- Sc5AgS8 [F-43m]: optB86b-vdW orientationally averaged effective hole mass (harmonic average) 0.856 m_0
- delafossite AgInO2 [R-3m], -1.2% uniaxial strain along [1-100]: HSEsol (remark: without LO-TO splitting) top zone-centre optical mode 640 cm^-1 [experimental value: unstrained AgInO2 (3-layer polytype, R-3m): highest zone-centre phonon = 614 cm⁻¹ (powder, Raman)]
- trigonal Be₂HgZnTe₄ [P3m1, no. 156]: HISS+SOC bulk elastic modulus 53 GPa
- AgCuY<sub>2</sub>C [P4/mmm]: r2SCAN (remark: without LO-TO splitting) top zone-centre optical mode 668 cm^-1